Simulation summary

At the Boltzmann equation in r2SCAN level, Sn4YLa3O14 (R-3m) (temperature: 300) shows a mean lattice thermal conductivity at 300 K by the Boltzmann equation in r2SCAN of 1.95 W/(m K), a lattice thermal conductivity in r2SCAN at 300 K in the worst direction of 1.90 W/(m K), a ratio of the best direction's lattice thermal conductivity to the worst's at 300 K by the Boltzmann equation in r2SCAN of 1.02, a mean width of the phonons, as a share of their frequency, at 300 K by the Boltzmann equation in r2SCAN of 6.10 % and a share of the lattice thermal conductivity that is tunnelling between modes at 300 K by the Boltzmann equation in r2SCAN of 27.00 %. According to Boltzmann equation in r2SCAN, AlGa3N4 (P-43m) (temperature: 300) has a mean lattice thermal conductivity at 300 K by the Boltzmann equation in r2SCAN of 126.66 W/(m K), a lattice thermal conductivity in r2SCAN at 300 K in the worst direction of 127 W/(m K), a ratio of the best direction's lattice thermal conductivity to the worst's at 300 K by the Boltzmann equation in r2SCAN of 1.00, a mean width of the phonons, as a share of their frequency, at 300 K by the Boltzmann equation in r2SCAN of 0.35 % and a share of the lattice thermal conductivity that is tunnelling between modes at 300 K by the Boltzmann equation in r2SCAN of 0.58 %. According to Boltzmann equation in r2SCAN, Zr4MgN6 (C2/m) (temperature: 300) has a mean lattice thermal conductivity at 300 K by the Boltzmann equation in r2SCAN of 9.53 W/(m K), a lattice thermal conductivity in its worst direction at 300 K by the Boltzmann equation in r2SCAN of 7.21 W/(m K), a ratio of the best direction's lattice thermal conductivity to the worst's at 300 K by the Boltzmann equation in r2SCAN of 1.92, a mean width of the phonons, as a share of their frequency, at 300 K by the Boltzmann equation in r2SCAN of 1.97 % and a share of the lattice thermal conductivity that is tunnelling between modes at 300 K by the Boltzmann equation in r2SCAN of 4.66 %. According to Boltzmann equation in r2SCAN+rVV10, AlReSi (I4mm) (temperature: 300, grain: 20) has a mean lattice thermal conductivity at 300 K by the Boltzmann equation in r2SCAN of 25.04 W/(m K), a lattice thermal conductivity in its worst direction at 300 K by the Boltzmann equation in r2SCAN of 23.93 W/(m K), a ratio of the best direction's lattice thermal conductivity to the worst's at 300 K by the Boltzmann equation in r2SCAN of 1.07, a mean width of the phonons, as a share of their frequency, at 300 K by the Boltzmann equation in r2SCAN of 0.60 %, a share of the lattice thermal conductivity that is tunnelling between modes at 300 K by the Boltzmann equation in r2SCAN of 0.28 % and a mean lattice thermal conductivity in r2SCAN with dispersion forces at 300 K in grains of 20 nm of 7.46 W/(m K). At the Boltzmann equation in r2SCAN level, Tl2AlHfAs3O12 (P213) (temperature: 300) shows a mean lattice thermal conductivity at 300 K by the Boltzmann equation in r2SCAN of 0.97 W/(m K), a lattice thermal conductivity in its worst direction at 300 K by the Boltzmann equation in r2SCAN of 0.97 W/(m K), a ratio of the best direction's lattice thermal conductivity to the worst's at 300 K by the Boltzmann equation in r2SCAN of 1.00, a mean width of the phonons, as a share of their frequency, in r2SCAN at 300 K of 3.6 % and a share of the lattice thermal conductivity that is tunnelling between modes in r2SCAN at 300 K of 56 %. At the Boltzmann equation in r2SCAN+rVV10 level, sulvanite-type copper vanadium telluride (temperature: 300) shows a mean lattice thermal conductivity at 300 K by the Boltzmann equation in r2SCAN of 6.90 W/(m K), a lattice thermal conductivity in its worst direction at 300 K by the Boltzmann equation in r2SCAN of 6.90 W/(m K), a ratio of the best direction's lattice thermal conductivity to the worst's at 300 K by the Boltzmann equation in r2SCAN of 1.00, a mean width of the phonons, as a share of their frequency, at 300 K by the Boltzmann equation in r2SCAN of 0.80 % and a share of the lattice thermal conductivity that is tunnelling between modes at 300 K by the Boltzmann equation in r2SCAN of 1.00 %. At the Boltzmann equation in r2SCAN level, TaMg2LaN4 (P3121) (temperature: 300) shows a mean lattice thermal conductivity at 300 K by the Boltzmann equation in r2SCAN of 3.00 W/(m K), a lattice thermal conductivity in its worst direction at 300 K by the Boltzmann equation in r2SCAN of 2.87 W/(m K), a ratio of the best direction's lattice thermal conductivity to the worst's at 300 K by the Boltzmann equation in r2SCAN of 1.13, a mean width of the phonons, as a share of their frequency, in r2SCAN at 300 K of 2.3 % and a share of the lattice thermal conductivity that is tunnelling between modes at 300 K by the Boltzmann equation in r2SCAN of 15.17 %. At the Boltzmann equation in r2SCAN+rVV10 level, MgSi2P2Cl2 (R-3m) (temperature: 300) shows a mean lattice thermal conductivity at 300 K by the Boltzmann equation in r2SCAN of 28.77 W/(m K), a lattice thermal conductivity in its worst direction at 300 K by the Boltzmann equation in r2SCAN of 1.23 W/(m K), a ratio of the lattice thermal conductivity in r2SCAN with dispersion forces at 300 K in the best direction to that in the worst of 34.6 and a share of the lattice thermal conductivity that is tunnelling between modes at 300 K by the Boltzmann equation in r2SCAN of 0.00 %. According to Boltzmann equation in r2SCAN+rVV10, beryllium oxide (F-43m) (temperature: 300, grain: 20) has a mean lattice thermal conductivity at 300 K by the Boltzmann equation in r2SCAN of 470.58 W/(m K), a lattice thermal conductivity in its worst direction at 300 K by the Boltzmann equation in r2SCAN of 470.58 W/(m K), a ratio of the best direction's lattice thermal conductivity to the worst's at 300 K by the Boltzmann equation in r2SCAN of 1.00, a mean width of the phonons, as a share of their frequency, at 300 K by the Boltzmann equation in r2SCAN of 0.20 %, a share of the lattice thermal conductivity that is tunnelling between modes at 300 K by the Boltzmann equation in r2SCAN of 0.00 % and a mean lattice thermal conductivity in r2SCAN with dispersion forces at 300 K in grains of 20 nm of 65.7 W/(m K). Experimentally, BeO (P63mc) has a thermal conductivity of 240 W/(m K) (298 K). According to Boltzmann equation in r2SCAN+rVV10, Al4AgNaK2S8 (P212121) (temperature: 300) has a mean lattice thermal conductivity at 300 K by the Boltzmann equation in r2SCAN of 0.70 W/(m K), a lattice thermal conductivity in its worst direction at 300 K by the Boltzmann equation in r2SCAN of 0.54 W/(m K), a ratio of the best direction's lattice thermal conductivity to the worst's at 300 K by the Boltzmann equation in r2SCAN of 1.51, a mean width of the phonons, as a share of their frequency, in r2SCAN with dispersion forces at 300 K of 5.8 % and a share of the lattice thermal conductivity that is tunnelling between modes in r2SCAN with dispersion forces at 300 K of 61 %. At the Boltzmann equation in r2SCAN level, Mg6LuKSe4S4 (P-3m1) (temperature: 300) shows a mean lattice thermal conductivity at 300 K by the Boltzmann equation in r2SCAN of 7.63 W/(m K), a lattice thermal conductivity in r2SCAN at 300 K in the worst direction of 1.78 W/(m K), a ratio of the lattice thermal conductivity in r2SCAN at 300 K in the best direction to that in the worst of 5.9, a mean width of the phonons, as a share of their frequency, in r2SCAN at 300 K of 0.9 % and a share of the lattice thermal conductivity that is tunnelling between modes at 300 K by the Boltzmann equation in r2SCAN of 2.00 %. According to Boltzmann equation in r2SCAN, GeSi9C10 (P3m1) (temperature: 300) has a mean lattice thermal conductivity at 300 K by the Boltzmann equation in r2SCAN of 224.97 W/(m K), a lattice thermal conductivity in r2SCAN at 300 K in the worst direction of 121.98 W/(m K), a ratio of the lattice thermal conductivity in r2SCAN at 300 K in the best direction to that in the worst of 2.3, a mean width of the phonons, as a share of their frequency, in r2SCAN at 300 K of 0.1 % and a share of the lattice thermal conductivity that is tunnelling between modes at 300 K by the Boltzmann equation in r2SCAN of 0.07 %. According to Boltzmann equation in r2SCAN, magnesium antimonide (C2/m) (temperature: 300) has a mean lattice thermal conductivity at 300 K by the Boltzmann equation in r2SCAN of 0.68 W/(m K), a lattice thermal conductivity in its worst direction at 300 K by the Boltzmann equation in r2SCAN of 0.66 W/(m K), a ratio of the best direction's lattice thermal conductivity to the worst's at 300 K by the Boltzmann equation in r2SCAN of 1.05, a mean width of the phonons, as a share of their frequency, in r2SCAN at 300 K of 5.3 % and a share of the lattice thermal conductivity that is tunnelling between modes in r2SCAN at 300 K of 42 %. Experiment gives Mg3Sb2 (P-3m1) a thermal conductivity of 1.4 W/(m K) (300 K). According to Boltzmann equation in r2SCAN+rVV10, Al2MgTe4 (Amm2) (temperature: 300) has a mean lattice thermal conductivity at 300 K by the Boltzmann equation in r2SCAN of 5.89 W/(m K), a lattice thermal conductivity in r2SCAN with dispersion forces at 300 K in the worst direction of 2.60 W/(m K), a ratio of the lattice thermal conductivity in r2SCAN with dispersion forces at 300 K in the best direction to that in the worst of 3.6, a mean width of the phonons, as a share of their frequency, in r2SCAN with dispersion forces at 300 K of 0.9 % and a share of the lattice thermal conductivity that is tunnelling between modes at 300 K by the Boltzmann equation in r2SCAN of 1.00 %. At the Boltzmann equation in r2SCAN level, Pt6AsS11 (P2/m) (remark: without scattering by electrons) shows a mean lattice thermal conductivity at 300 K by the Boltzmann equation in r2SCAN of 30.19 W/(m K). According to Boltzmann equation in r2SCAN+rVV10, Mg2SnS4 (Cmmm) (temperature: 300) has a mean lattice thermal conductivity at 300 K by the Boltzmann equation in r2SCAN of 5.20 W/(m K), a lattice thermal conductivity in r2SCAN with dispersion forces at 300 K in the worst direction of 3.83 W/(m K), a ratio of the lattice thermal conductivity in r2SCAN with dispersion forces at 300 K in the best direction to that in the worst of 2.1, a mean width of the phonons, as a share of their frequency, in r2SCAN with dispersion forces at 300 K of 1.9 % and a share of the lattice thermal conductivity that is tunnelling between modes at 300 K by the Boltzmann equation in r2SCAN of 5.29 %. At the Boltzmann equation in r2SCAN level, spinel magnesium gallate (temperature: 300) shows a mean lattice thermal conductivity at 300 K by the Boltzmann equation in r2SCAN of 22.40 W/(m K), a lattice thermal conductivity in its worst direction at 300 K by the Boltzmann equation in r2SCAN of 22.40 W/(m K), a ratio of the best direction's lattice thermal conductivity to the worst's at 300 K by the Boltzmann equation in r2SCAN of 1.00, a mean width of the phonons, as a share of their frequency, at 300 K by the Boltzmann equation in r2SCAN of 1.43 % and a share of the lattice thermal conductivity that is tunnelling between modes at 300 K by the Boltzmann equation in r2SCAN of 3.59 %. Measurements on it find a thermal conductivity of 16.26 W/(m K) (spinel, single crystal, 298 K). At the Boltzmann equation in r2SCAN level, CoBO3 (R-3c) (temperature: 300) shows a mean lattice thermal conductivity at 300 K by the Boltzmann equation in r2SCAN of 68.57 W/(m K), a lattice thermal conductivity in its worst direction at 300 K by the Boltzmann equation in r2SCAN of 64.60 W/(m K), a ratio of the best direction's lattice thermal conductivity to the worst's at 300 K by the Boltzmann equation in r2SCAN of 1.09, a mean width of the phonons, as a share of their frequency, at 300 K by the Boltzmann equation in r2SCAN of 0.50 % and a share of the lattice thermal conductivity that is tunnelling between modes at 300 K by the Boltzmann equation in r2SCAN of 0.00 %. According to Boltzmann equation in r2SCAN, rutile hafnia (temperature: 300) has a mean lattice thermal conductivity at 300 K by the Boltzmann equation in r2SCAN of 26.40 W/(m K), a lattice thermal conductivity in r2SCAN at 300 K in the worst direction of 22.4 W/(m K), a ratio of the best direction's lattice thermal conductivity to the worst's at 300 K by the Boltzmann equation in r2SCAN of 1.54, a mean width of the phonons, as a share of their frequency, at 300 K by the Boltzmann equation in r2SCAN of 1.42 % and a share of the lattice thermal conductivity that is tunnelling between modes at 300 K by the Boltzmann equation in r2SCAN of 0.80 %. When HfO2 (phase not stated) is measured, the thermal conductivity is 1.73 W/(m K) (ceramic, density 9.0 g/cm3). According to Boltzmann equation in r2SCAN+rVV10, AuSbTe (C2/c) (temperature: 300) has a mean lattice thermal conductivity at 300 K by the Boltzmann equation in r2SCAN of 2.43 W/(m K), a lattice thermal conductivity in its worst direction at 300 K by the Boltzmann equation in r2SCAN of 1.35 W/(m K), a ratio of the best direction's lattice thermal conductivity to the worst's at 300 K by the Boltzmann equation in r2SCAN of 2.51, a mean width of the phonons, as a share of their frequency, at 300 K by the Boltzmann equation in r2SCAN of 1.10 % and a share of the lattice thermal conductivity that is tunnelling between modes at 300 K by the Boltzmann equation in r2SCAN of 3.00 %. According to Boltzmann equation in r2SCAN, TiPt2O6 (Pbcn) (temperature: 300, grain: 50) has a mean lattice thermal conductivity at 300 K by the Boltzmann equation in r2SCAN of 25.20 W/(m K), a lattice thermal conductivity in its worst direction at 300 K by the Boltzmann equation in r2SCAN of 18.96 W/(m K), a ratio of the best direction's lattice thermal conductivity to the worst's at 300 K by the Boltzmann equation in r2SCAN of 1.58, a mean width of the phonons, as a share of their frequency, at 300 K by the Boltzmann equation in r2SCAN of 0.69 %, a share of the lattice thermal conductivity that is tunnelling between modes at 300 K by the Boltzmann equation in r2SCAN of 2.01 % and a mean lattice thermal conductivity in r2SCAN at 300 K in grains of 50 nm of 8.3 W/(m K). According to Boltzmann equation in r2SCAN+rVV10, c-boron nitride (temperature: 300, grain: 2) has a mean lattice thermal conductivity at 300 K by the Boltzmann equation in r2SCAN of 867.82 W/(m K), a lattice thermal conductivity in its worst direction at 300 K by the Boltzmann equation in r2SCAN of 867.82 W/(m K), a ratio of the best direction's lattice thermal conductivity to the worst's at 300 K by the Boltzmann equation in r2SCAN of 1.00, a mean width of the phonons, as a share of their frequency, at 300 K by the Boltzmann equation in r2SCAN of 0.00 % and a share of the lattice thermal conductivity that is tunnelling between modes at 300 K by the Boltzmann equation in r2SCAN of 0.00 %. Experiment gives it a thermal conductivity of 740 W/(m K) (cubic, 296 K). According to Boltzmann equation in r2SCAN, SrBi4Si3O13 (P63) (temperature: 300) has a mean lattice thermal conductivity at 300 K by the Boltzmann equation in r2SCAN of 0.93 W/(m K), a lattice thermal conductivity in its worst direction at 300 K by the Boltzmann equation in r2SCAN of 0.81 W/(m K), a ratio of the best direction's lattice thermal conductivity to the worst's at 300 K by the Boltzmann equation in r2SCAN of 1.24, a mean width of the phonons, as a share of their frequency, in r2SCAN at 300 K of 7.7 % and a share of the lattice thermal conductivity that is tunnelling between modes in r2SCAN at 300 K of 67 %. According to Boltzmann equation in r2SCAN, lanthanum arsenate (I41/amd) (temperature: 300) has a mean lattice thermal conductivity at 300 K by the Boltzmann equation in r2SCAN of 9.18 W/(m K), a lattice thermal conductivity in its worst direction at 300 K by the Boltzmann equation in r2SCAN of 7.90 W/(m K), a ratio of the best direction's lattice thermal conductivity to the worst's at 300 K by the Boltzmann equation in r2SCAN of 1.49, a mean width of the phonons, as a share of their frequency, at 300 K by the Boltzmann equation in r2SCAN of 1.34 % and a share of the lattice thermal conductivity that is tunnelling between modes at 300 K by the Boltzmann equation in r2SCAN of 3.45 %. At the Boltzmann equation in r2SCAN level, Cu3GeO4 (P2/m) (temperature: 300) (remark: without scattering by spins) shows a mean lattice thermal conductivity at 300 K by the Boltzmann equation in r2SCAN of 12.17 W/(m K), a lattice thermal conductivity in its worst direction at 300 K by the Boltzmann equation in r2SCAN of 6.07 W/(m K) and a ratio of the best direction's lattice thermal conductivity to the worst's at 300 K by the Boltzmann equation in r2SCAN of 2.76. According to Boltzmann equation in r2SCAN, SnMgAg2Te4 (I-4) (temperature: 300) has a mean lattice thermal conductivity at 300 K by the Boltzmann equation in r2SCAN of 1.29 W/(m K), a lattice thermal conductivity in its worst direction at 300 K by the Boltzmann equation in r2SCAN of 1.25 W/(m K), a ratio of the best direction's lattice thermal conductivity to the worst's at 300 K by the Boltzmann equation in r2SCAN of 1.10, a mean width of the phonons, as a share of their frequency, at 300 K by the Boltzmann equation in r2SCAN of 4.26 % and a share of the lattice thermal conductivity that is tunnelling between modes at 300 K by the Boltzmann equation in r2SCAN of 5.52 %. At the Boltzmann equation in r2SCAN level, AlSi4C4N (R3m) (temperature: 300) shows a mean lattice thermal conductivity at 300 K by the Boltzmann equation in r2SCAN of 285.02 W/(m K), a lattice thermal conductivity in r2SCAN at 300 K in the worst direction of 190.3 W/(m K), a ratio of the best direction's lattice thermal conductivity to the worst's at 300 K by the Boltzmann equation in r2SCAN of 1.75, a mean width of the phonons, as a share of their frequency, at 300 K by the Boltzmann equation in r2SCAN of 0.15 % and a share of the lattice thermal conductivity that is tunnelling between modes at 300 K by the Boltzmann equation in r2SCAN of 0.06 %. According to Boltzmann equation in r2SCAN, hafnium silicate (I41/amd) (temperature: 300) has a mean lattice thermal conductivity at 300 K by the Boltzmann equation in r2SCAN of 20.31 W/(m K), a lattice thermal conductivity in its worst direction at 300 K by the Boltzmann equation in r2SCAN of 19.36 W/(m K), a ratio of the best direction's lattice thermal conductivity to the worst's at 300 K by the Boltzmann equation in r2SCAN of 1.15, a mean width of the phonons, as a share of their frequency, at 300 K by the Boltzmann equation in r2SCAN of 1.00 % and a share of the lattice thermal conductivity that is tunnelling between modes at 300 K by the Boltzmann equation in r2SCAN of 1.59 %. Measurements on it find a thermal conductivity of 11 W/(m K) (polycrystal, 295 K). According to Boltzmann equation in r2SCAN+rVV10, Cd4Sb3As (P21) (temperature: 300) has a mean lattice thermal conductivity at 300 K by the Boltzmann equation in r2SCAN of 0.90 W/(m K), a lattice thermal conductivity in its worst direction at 300 K by the Boltzmann equation in r2SCAN of 0.78 W/(m K), a ratio of the best direction's lattice thermal conductivity to the worst's at 300 K by the Boltzmann equation in r2SCAN of 1.40, a mean width of the phonons, as a share of their frequency, at 300 K by the Boltzmann equation in r2SCAN of 4.69 % and a share of the lattice thermal conductivity that is tunnelling between modes at 300 K by the Boltzmann equation in r2SCAN of 15.64 %. According to Boltzmann equation in r2SCAN, Cu2RaO4 (Cmmm) (temperature: 300) has a mean lattice thermal conductivity at 300 K by the Boltzmann equation in r2SCAN of 11.43 W/(m K), a lattice thermal conductivity in r2SCAN at 300 K in the worst direction of 3.66 W/(m K), a ratio of the lattice thermal conductivity in r2SCAN at 300 K in the best direction to that in the worst of 7, a mean width of the phonons, as a share of their frequency, in r2SCAN at 300 K of 1.5 % and a share of the lattice thermal conductivity that is tunnelling between modes at 300 K by the Boltzmann equation in r2SCAN of 2.07 %. According to Boltzmann equation in r2SCAN+rVV10, Cd2ZnBe7Te10 (P-4m2) (temperature: 300) has a mean lattice thermal conductivity at 300 K by the Boltzmann equation in r2SCAN of 8.05 W/(m K), a lattice thermal conductivity in r2SCAN with dispersion forces at 300 K in the worst direction of 2.87 W/(m K), a ratio of the lattice thermal conductivity in r2SCAN with dispersion forces at 300 K in the best direction to that in the worst of 3.7, a mean width of the phonons, as a share of their frequency, in r2SCAN with dispersion forces at 300 K of 0.9 % and a share of the lattice thermal conductivity that is tunnelling between modes at 300 K by the Boltzmann equation in r2SCAN of 2.08 %.